Simulation summary

Within HSE, a silver atom occupying a zinc lattice site (Ag_Zn) (site 2 of 3) in modified spinel zinc orthosilicate (site fraction 1/8) is found to have a lattice constant a of 5.854 Å, a lattice constant b of 11.61 Å, a lattice constant c of 8.358 Å, a mean distance from the doped site to its 6 nearest neighbours of 2.234 Å and a change in volume per atom of 2.133 %.
Within r²SCAN, HgZn₂Te₃ (space group Cc) is found to have a lattice constant a of 7.658 Å, a lattice constant b of 13.30 Å and a lattice constant c of 7.652 Å.
CdHg2Zn2Se5 (space group Cm) was studied in r²SCAN, where its lattice constant a equals 7.282 Å, its lattice constant b equals 4.204 Å and its lattice constant c equals 17.53 Å.
Pd₂AgCu₅ (space group I4/mmm) was studied in r²SCAN, where its lattice constant a equals 5.404 Å and its lattice constant c equals 7.195 Å.
Within r²SCAN, AuAg (space group P-3m1) is found to have a lattice constant a of 2.879 Å and a lattice constant c of 9.687 Å.
full-Heusler Co₂FeSi was studied in r²SCAN, where its lattice constant a equals 5.600 Å. Experiment gives it a = 5.64 Å (L2_1 Heusler, powder X-ray diffraction).
Within r²SCAN, a germanium atom occupying a sulfur lattice site (Ge_S) in zinc-blende beryllium monosulfide (site fraction 1/27) is found to have a lattice constant a of 4.884 Å, a mean distance from the doped site to its 4 nearest neighbours of 2.271 Å and a change in volume per atom of 0.968 %.
Cd₃S₂Te (space group Fdd2) was studied in HSE, where its lattice constant a equals 8.642 Å, its lattice constant b equals 25.93 Å, its lattice constant c equals 12.18 Å, its density equals 5.151 g/cm³, its mean distance to the nearest neighbour equals 2.596 Å and its shortest distance between two atoms equals 2.542 Å.
Zr substituting for Hf in HfNb5C3N3 (space group P3m1) (1 in 4) was studied in r²SCAN, where its lattice constant a equals 3.067 Å, its lattice constant c equals 16.42 Å, its mean distance from the doped site to its 6 nearest neighbours equals 2.294 Å and its change in volume per atom equals 0.180 %.
Within r2SCAN+D3(BJ), a bismuth atom occupying a tellurium lattice site (Bi_Te) in Hf₂Se₃Te (space group C2/m) (site fraction 1/4) is found to have a lattice constant a of 26.79 Å, a lattice constant b of 3.760 Å, a lattice constant c of 6.570 Å, a mean distance from the doped site to its 3 nearest neighbours of 2.982 Å and a change in volume per atom of -0.362 %.
Within r²SCAN, K11SrNa4Ag8As8 (space group Cm) is found to have a lattice constant a of 15.76 Å, a lattice constant b of 11.79 Å and a lattice constant c of 12.43 Å.
A tungsten atom occupying a titanium lattice site (W_Ti) in Ti₂InGa (space group P4/mmm) (site fraction 1/16) was studied in r²SCAN, where its lattice constant a equals 2.894 Å, its lattice constant c equals 8.168 Å, its mean distance from the doped site to its 12 nearest neighbours equals 2.876 Å and its change in volume per atom equals -0.421 %.
Within r²SCAN, an aluminum atom occupying a silicon lattice site (Al_Si) (next to 1 Ir, 7 Nb and 1 Si) in Nb₂IrSi₂ (space group C2/m) (site fraction 1/12) is found to have a lattice constant a of 10.05 Å, a lattice constant b of 3.801 Å, a lattice constant c of 9.185 Å, a mean distance from the doped site to its 9 nearest neighbours of 2.710 Å and a change in volume per atom of 0.615 %.
TiNbMo₄Ru₂ (space group R3̄m) was studied in r²SCAN, where its lattice constant a equals 4.430 Å, its lattice constant c equals 21.66 Å, its density equals 9.832 g/cm³, its mean distance to the nearest neighbour equals 2.675 Å and its shortest distance between two atoms equals 2.643 Å.
A tantalum atom occupying a magnesium lattice site (Ta_Mg) in spinel Mg₂VO₄ (site fraction 1/8) was studied in GGA-PBEsol, where its lattice constant a equals 8.417 Å, its mean distance from the doped site to its 6 nearest neighbours equals 2.005 Å and its change in volume per atom equals 3.273 %.
PtAg₃ (space group I4/mmm) was studied in r²SCAN, where its lattice constant a equals 4.081 Å and its lattice constant c equals 7.991 Å.
Within GGA-PBEsol, Cs2Fe2TeI7 (space group P1) (far pair) (remark: not the ground state) is found to have a lattice constant a of 7.281 Å, a lattice constant b of 8.234 Å, a lattice constant c of 17.58 Å and a shortest distance between the two Te atoms of 5.510 Å.
Within r²SCAN, stannite CZGeSe (space group I4̄2m) is found to have a lattice constant a of 5.584 Å and a lattice constant c of 11.18 Å. Measurements on Cu2ZnGeSe4 (I-42m) find a = 5.606 Å (reported as stannite, Cu/Zn disorder likely, X-ray diffraction).
Within GGA-PBEsol, a cadmium atom occupying a lithium lattice site (Cd_Li) (site 2 of 2) in Li₂ScRhO₄ (space group P2/m) (site fraction 1/8) is found to have a lattice constant a of 5.045 Å, a lattice constant b of 3.114 Å, a lattice constant c of 5.349 Å, a mean distance from the doped site to its 6 nearest neighbours of 2.250 Å and a change in volume per atom of 5.380 %.
Mg substituting for Ti (site 2 of 2) in Ti2Ir2Co2ZnGa (space group P-4m2) (1 in 8) was studied in GGA-PBEsol, where its lattice constant a equals 4.195 Å, its lattice constant c equals 5.928 Å, its mean distance from the doped site to its 8 nearest neighbours equals 2.602 Å and its change in volume per atom equals -0.201 %.
LaCu₂Ga₃ (space group P6/mmm) was studied in r²SCAN, where its lattice constant a equals 5.414 Å and its lattice constant c equals 4.084 Å.
Within r²SCAN, an yttrium atom occupying a hafnium lattice site (Y_Hf) (site 3 of 3) in Hf₅RuZn₄ (space group P4/mmm) (10% Y doping) is found to have a lattice constant a of 3.292 Å, a lattice constant c of 16.47 Å, a mean distance from the doped site to its 14 nearest neighbours of 3.103 Å and a change in volume per atom of 2.170 %.
ZrSi2-type hafnium disilicide was studied in r²SCAN, where its lattice constant a equals 3.659 Å, its lattice constant b equals 14.59 Å and its lattice constant c equals 3.640 Å. Experiment gives it a = 3.672, b = 14.57, c = 3.641 Å (diffraction, on the paper's own axes).
A gallium atom occupying a nickel lattice site (Ga_Ni) in shandite (Ni₃Pb₂S₂) (site fraction 1/12) was studied in r²SCAN, where its lattice constant a equals 5.681 Å, its lattice constant c equals 13.70 Å, its mean distance from the doped site to its 2 nearest neighbours equals 2.361 Å and its change in volume per atom equals 2.255 %.